Computed values

1. AlAuRh2 in P4/mmm: GGA-PBEsol lowest zone-centre optic mode frequency (negative when imaginary) 64.39 cm-1
2. IrCo3Sc2 in R-3m: PBEsol+SOC mean density of states in a window of roughly ±0.2 eV centred on EF 1.122 states/eV per atom
3. CrB-type YGe in Cmcm: SevenNet-l3i5 (machine-learned potential) (remark: without LO-TO splitting) highest Γ-point phonon frequency 196 cm-1
4. NaK2Br3 in I4/mmm: GGA-PBEsol harmonic mean of the directional hole effective masses 1.315 mₑ, G_Hill 8.89 GPa, Young's modulus (Voigt–Reuss–Hill average) 22.63 GPa, c11 27.39 GPa, c12 16.30 GPa
5. SrO2 in Cmcm, -1% biaxial strain in the (001) plane: HSE06 theoretical bandgap 4.45 eV
6. PbCd2S2Te in P3m1, using the Cd2HgS2Te cell parameters: r²SCAN lowest zone-centre optic mode frequency (negative when imaginary) -25.43 cm-1
7. Ni4RhW in F-43m: SevenNet-0 (machine-learned potential) G_Hill 84.26 GPa, Young's modulus (Voigt–Reuss–Hill average) 226.9 GPa, c11 328.0 GPa, c12 205.8 GPa, c44 104.5 GPa, Poisson's ratio (Voigt–Reuss–Hill average) 0.347
8. ZnYSn2 in P4/mmm: MACE-MPA-0 (machine-learned potential) (remark: without LO-TO splitting) highest Γ-point phonon frequency 159 cm-1
9. HfTa2O7 in Pa-3: HSE06 theoretical bandgap 5.84 eV
10. beta-Ga2Se3 in Cc, +4.5% biaxial strain in the (010) plane, other dimensions held: GGA-PBEsol (remark: without LO-TO splitting) highest Γ-point phonon frequency 267 cm-1
11. GeSiO4 in I41md, +2% uniaxial strain along [110]: r²SCAN (remark: without LO-TO splitting) highest Γ-point phonon frequency 902 cm-1
12. GaAlB2As4 in Amm2: r²SCAN atomic volume 18.0 Å³ per atom
13. Mn2Sc3Mg in P4/mmm, using the MgSc3Ru2 cell parameters: GGA-PBEsol (remark: without LO-TO splitting) highest Γ-point phonon frequency 254 cm-1
14. Ag3Pt in Pm-3m, +2% (111) biaxial strain: HSE12s theoretical bandgap 0.00 eV
15. InAgNa2Se2 in P-6m2: LDA E_form -0.49 eV per atom
16. AuSbS3 in Cmc21: r2SCAN+D3(BJ) (remark: without LO-TO splitting) highest Γ-point phonon frequency 366 cm-1
17. PdRuAl2 in Fm-3m: MS2 E_form -0.82 eV per atom
18. BaSiP2O8 in C2/m, [010] axis strained uniaxially by -2%: PET-OMAD-S+D3(BJ) (machine-learned potential) energy relative to the unstrained structure 3.880 meV per atom, uniaxial stress (tension positive) -5.084 GPa
19. divanadium hydride (V2H) in C222: PET-OMAD-S (machine-learned potential) (remark: without LO-TO splitting) highest Γ-point phonon frequency 1534 cm-1
20. SrRhIrGe2 in I-4m2: GGA-PBEsol lowest zone-centre optic mode frequency (negative when imaginary) 120.7 cm-1, basal-plane resistivity due to electron-phonon scattering at 300 K 23.61 micro-ohm cm, phonon-limited electrical resistivity ρc at 300 K 10.49 micro-ohm cm, λep 0.220, mean free path of electrons at 300 K 13.44 nm
21. CdZn3S3Te in Cm, +3% uniaxial strain along [100]: GGA-PBEsol (remark: without LO-TO splitting) highest Γ-point phonon frequency 297 cm-1
22. zirconium oxide (ZrO2) in P42/nmc, [100] axis strained uniaxially by +2%: r²SCAN (remark: without LO-TO splitting) highest Γ-point phonon frequency 646 cm-1 [experiment: unstrained ZrO2 (tetragonal, P42/nmc): highest zone-centre phonon 648 cm⁻¹ (powder, Raman spectroscopy)]
23. AuNi5 in P4/mmm: GGA-PBEsol atomic volume 11.6 Å³ per atom
24. ordered In0.8Al0.2Sb0.6P0.4 in Cm: r²SCAN shortest Al–neighbor distance in the first coordination shell 2.369 Å, longest center-to-vertex distance in the Al coordination polyhedron 2.683 Å
25. ordered Ga0.75Al0.25Sb in Amm2, [001] axis strained uniaxially by -1.2%: HSE06 lowest zone-centre optic mode frequency (negative when imaginary) 46.24 cm-1
26. ordered Mg0.25Zn0.75S0.5Se0.25Te0.25 in Pm: vdW-DF3-opt1 atomic volume 23.0 Å³ per atom
27. beta-YDS in C2/m, ε_biax = +1.5% in the (100) plane, all other strains zero: PET-OMAD-S (machine-learned potential) energy relative to the unstrained structure 5.130 meV per atom, half-trace of the in-plane stress tensor (compression negative) 4.142 GPa
28. AlIrRuHf in F-43m, [111] axis strained uniaxially by -1%: MACE-MPA-0 (machine-learned potential) lowest zone-centre optic mode frequency (negative when imaginary) 159.0 cm-1
29. AlSbSiS in P3m1: HSE06+D3(BJ) atomic volume 24.0 Å³ per atom
30. Rh4Co in C2/m: LDA magnetization M 0.34 μ_B/atom
31. CdAg2SiSe2Te2 in Fmm2: r²SCAN E_form -0.31 eV per atom
32. Rb2CsI3 in P-3m1: N12 harmonic mean of the directional hole effective masses 1.278 mₑ, G_Hill 4.58 GPa, Young's modulus (Voigt–Reuss–Hill average) 11.65 GPa, c11 14.23 GPa, c12 4.68 GPa